Simulation summary

With DFT-r2SCAN, we obtain for orthorhombic W$_3$CoB$_3$ [Cmcm] an average volume per atom of 10.2 Å^3/atom. Experimentally, it has a volume of 10.24 Å³/atom (diffraction). Calculations on Li2Co4O5 [I-4m2] with DFT-r2SCAN yield an average volume per atom of 10.5 Å^3/atom. Calculations on tetragonal RbYb$_2$Br$_5$ [I4/mcm] with r2SCAN+rVV10 yield an average volume per atom of 29.3 Å^3/atom. With DFT-PBE, we obtain for hexagonal Nb$_2$Mn$_3$Ga [P6$_3$/mmc] an average volume per atom of 13.9 Å^3/atom.